{"compound": "half-Heusler HfPdSn", "method": "r2SCAN meta-GGA", "formation energy from the elements [eV per atom]": -0.77}
{"compound": "Tm3Au3Sb4", "space_group": "I-43d", "method": "r2SCAN meta-GGA", "bulk modulus B [GPa]": 91}
{"compound": "TiTa", "space_group": "P4/nmm", "method": "r2SCAN meta-GGA", "formation energy from the elements [eV per atom]": 0.07}
{"compound": "Ni2HfTe2", "space_group": "Pnma", "method": "r2SCAN meta-GGA", "D_calc [g/cm^3]": 8.49, "energy above the lowest-energy combination of other phases [meV per atom]": 68, "E_coh [eV per atom]": 4.63, "electronic density of states at the Fermi level N(EF) [per eV per atom]": 0.52}
{"compound": "2H delafossite CuAlO2", "system": "temperature: 300, grain: 20", "method": "r2SCAN+U", "r2SCAN+U Boltzmann-transport lattice thermal conductivity κl along the highest-κ direction at 300 K [W/m·K]": 76.71, "average lattice thermal conductivity of the isotopically pure crystal at 300 K (BTE, r2SCAN+U) [W/m·K]": 63.55, "Γ_4ph/Γ_total of heat-carrying phonons at 300 K (r2SCAN+U, BTE) [%]": 9.3, "phonon mean free path at 50% cumulative lattice thermal conductivity at 300 K (BTE, r2SCAN+U) [nm]": 68.9, "κL along a at 300 K (BTE, r2SCAN+U) [W/m·K]": 55.41, "r2SCAN+U phonon thermal conductivity in the b direction at 300 K from the Boltzmann transport equation [W/m·K]": 55.41, "experimental value": "CuAlO2 (delafossite, R-3m): thermal conductivity = 3.5 W/(m K) (298 K)"}
{"compound": "Se2S", "space_group": "C2", "method": "HSE06 hybrid DFT", "calculated band-gap energy [eV]": 2.05}
{"compound": "OsGeSi(211)", "space_group": "Cmce", "method": "r2SCAN meta-GGA", "E_vac − EF [eV]": 4.81}
{"compound": "KTlGa2Te3(10-1)", "space_group": "C2/m", "method": "r2SCAN+rVV10", "specific surface energy [J m-2]": 0.31}
{"compound": "Nb2B", "space_group": "Cmcm", "system": "spin-orbit: if heavy", "method": "anisotropic Eliashberg theory in r2SCAN", "anisotropic Eliashberg Tc (r2SCAN, with any spin-orbit correction) [K]": 0.8}
{"compound": "Ba4Zr3TeO12", "space_group": "Im-3m", "method": "r2SCAN with independent particles and HSE06's gap, at 589 nm", "double refraction at 589 nm (if that is longer than the direct-gap wavelength)": 0.000, "refractive index n at 589 nm (below the direct band gap)": 2.25}
{"compound": "Mg2FeGaAl2O8", "space_group": "P2221", "method": "r2SCAN+U", "calculated direct band gap [eV]": 2.96, "calculated Eg^SOC [eV]": 2.93}
{"compound": "CrAs", "space_group": "P63/mmc", "method": "r2SCAN meta-GGA", "average volume per atom [Å³/atom]": 16.7, "experimental value": "CrAs (Pnma): volume = 15.57 Å³/atom (diffraction)"}
{"compound": "SrPbHg6Ti8O24(01-12)", "space_group": "R-3", "method": "r2SCAN meta-GGA", "specific surface energy [J m-2]": 1.03}
{"compound": "SnGeS2", "space_group": "P21/c", "system": "temperature: 600, carriers: electrons, doping: 19", "method": "r2SCAN's bands with HSE06's correction to the gap (with spin-orbit coupling)", "calculated Eg^SOC [eV]": 1.49}
{"compound": "PaMn2", "space_group": "P63/mmc", "method": "r2SCAN meta-GGA", "modulus of rigidity (G) [GPa]": 64, "Young modulus [GPa]": 149}
{"compound": "K2SnNb3O9", "space_group": "Pmm2", "method": "r2SCAN meta-GGA", "net spin moment [Bohr magnetons per atom]": 0.00}